First-principles data

L12-ordered IrMn$_3$
functional: PBE+D3
volume: 12 Å³/atom

monoclinic GaTe (C2/m)
functional: LAK
volume: 34 Å³/atom
experimental value: volume 29.94 Å³/atom (diffraction)

CdCs$_2$Ge$_3$S$_8$ (P2$_1$2$_1$2$_1$)
functional: vdW-DF3-opt2
volume: 28 Å³/atom
experimental value: volume 28.32 Å³/atom (293 K, diffraction)

AuCdCsS$_2$ (Cmme)
functional: BLYP
volume: 33 Å³/atom
experimental value: volume 27.93 Å³/atom (diffraction)

beryllium aluminum silicate (Be$_3$Al$_2$Si$_6$O$_{18}$) (P6/mcc)
functional: optB86b-vdW
volume: 12 Å³/atom
experimental value: volume 11.64 Å³/atom (diffraction)

tetragonal Pb$_2$CsBr$_5$ (I4/mcm)
functional: r2SCAN-L
volume: 35 Å³/atom

Fe2Ge3 (P-4c2)
functional: PBE0
volume: 15 Å³/atom

A15 GaMo$_3$
functional: LAK
volume: 16 Å³/atom
experimental value: volume 15.06 Å³/atom (30 K, diffraction)

A15 V$_3$Ge
functional: revPBE+D3
volume: 13 Å³/atom
experimental value: volume 13.61 Å³/atom (diffraction)

KV$_2$O$_{13}$I$_3$ (Ima2)
functional: LAK
volume: 16 Å³/atom
experimental value: volume 15.30 Å³/atom (293 K, diffraction)

orthorhombic antimony selenide
functional: vdW-DF3-opt2
volume: 27 Å³/atom
experimental value: volume 27.09 Å³/atom (diffraction)

BaFe12O19 (P63/mmc)
functional: MS2
volume: 9 Å³/atom
experimental value: volume 10.75 Å³/atom (diffraction)

AlPd$_2$ (Pnma)
functional: BLYP
volume: 16 Å³/atom

rock-salt hafnium carbide
functional: revPBE
volume: 13 Å³/atom

Cs2ZnGe3S8 (P21/c)
functional: PBE
volume: 31 Å³/atom
experimental value: volume 27.55 Å³/atom (293 K, diffraction)

Pt$_3$Tm (Pm$\bar{3}$m)
functional: r2SCAN0
volume: 16 Å³/atom
experimental value: volume 16.48 Å³/atom (diffraction)

sulvanite Cu3VS4 (P-43m)
functional: rev-vdW-DF2
volume: 19 Å³/atom
experimental value: volume 19.59 Å³/atom (diffraction)

perovskite TiYO$_3$
functional: LAK
volume: 12 Å³/atom
experimental value: volume 11.47 Å³/atom (127 K, diffraction)

rock-salt barium telluride
functional: r2SCAN-L
volume: 43 Å³/atom
experimental value: volume 42.62 Å³/atom (diffraction)

chalcopyrite AgAlSe2 (I-42d)
functional: HSE06
volume: 25 Å³/atom
experimental value: volume 23.83 Å³/atom (diffraction)

kesterite copper zinc germanium sulfide (I$\bar{4}$)
functional: rev-vdW-DF2
volume: 19 Å³/atom

sodium metasilicate (Na$_2$SiO$_3$) (Cmc2$_1$)
functional: RPBE
volume: 14 Å³/atom
experimental value: volume 12.58 Å³/atom (diffraction)

NbYbSr$_2$O$_6$ (P2$_1$/c)
functional: r2SCAN0
volume: 14 Å³/atom
experimental value: volume 13.83 Å³/atom (295 K, diffraction)

ZnIn2Te4 (I-4)
functional: AM05
volume: 34 Å³/atom

Na2ZnSn2S6 (Fdd2)
functional: vdW-DF2
volume: 28 Å³/atom
experimental value: volume 25.28 Å³/atom (293 K, diffraction)

GaTiCo$_2$ (Fm$\bar{3}$m)
functional: MACE-MPA-0 (a learned potential that was trained on PBE), at its own relaxed structure and not DFT's
volume: 12 Å³/atom
experimental value: volume 12.50 Å³/atom (diffraction)

Sr-122 (SrFe$_2$As$_2$) (I4/mmm)
functional: HSE06
volume: 21 Å³/atom
experimental value: volume 19.04 Å³/atom (diffraction)

alpha-beryllium chloride
functional: HSE06+D3
volume: 22 Å³/atom
experimental value: volume 22.58 Å³/atom (diffraction)

chalcopyrite copper aluminum ditelluride
functional: OFR2
volume: 27 Å³/atom

monoclinic cupric oxide (C2/c)
functional: SCAN
volume: 11 Å³/atom
experimental value: volume 10.11 Å³/atom (diffraction)

zinc selenite (ZnSeO$_3$) (Pbca)
functional: PET-MAD (a learned potential that was trained on r2SCAN), at its own relaxed structure and not DFT's
volume: 13 Å³/atom
experimental value: volume 13.40 Å³/atom (diffraction)

sellaite (magnesium fluoride)
functional: r2SCAN+D4
volume: 11 Å³/atom
experimental value: volume 10.88 Å³/atom (diffraction)